β-lead(IV) oxide (P4_2/mnm), holes / HSE06 + SOC / Seebeck coefficient at 600 K (doping 1e+18 per cm³) -32 μV/K / Seebeck coefficient at 600 K (doping 1e+19 per cm³) 2 μV/K / Seebeck coefficient at 600 K (doping 1e+20 per cm³) 242 μV/K / Seebeck coefficient at 600 K (doping 1e+21 per cm³) 196 μV/K
BaZrSi2O7 (P2_1/c), absolute temperature 600 K / r2SCAN / lattice thermal conductivity 1.9 W/(m K) / isotopically pure lattice thermal conductivity 1.9 W/(m K) / lattice thermal conductivity in 100 nm grains 1.6 W/(m K) / lattice thermal diffusivity 0.72 mm²/s / isochoric heat capacity 2.60 MJ/(m³ K) / heat capacity weighted anharmonic linewidth percent of frequency 3.3
CrB-type HfAl / PBEsol + SOC / phonon energy below which half of the resistivity at 77 K lies 11 meV
Sr2As6O11 (P1), holes / HSE06 + SOC / Seebeck coefficient at 600 K (doping 1e+18 per cm³) 694 μV/K / Seebeck coefficient at 600 K (doping 1e+19 per cm³) 496 μV/K / Seebeck coefficient at 600 K (doping 1e+20 per cm³) 299 μV/K / Seebeck coefficient at 600 K (doping 1e+21 per cm³) 111 μV/K
AgB3O5 (Pna21), at 300 K / r2SCAN / lattice thermal conductivity (a) 2.1 W/(m K) / lattice thermal conductivity (b) 2.0 W/(m K) / lattice thermal conductivity (c) 2.6 W/(m K)
K2NiF4-type Ba2ZrO4 / r2SCAN / isochoric specific heat at 298 K 0.349 J/(g K)
yttrium niobate (P2/c), absolute temperature 300 K / r2SCAN / median free path (heat carriers) 21 nm / median speed (heat carriers) 3.3 km/s / median lifetime (heat carriers) 5.4 ps
potassium cuprate(III) (Cmcm) / r2SCAN / volume 17 Å³/atom; vs experiment: volume = 17.39 Å³/atom (diffraction)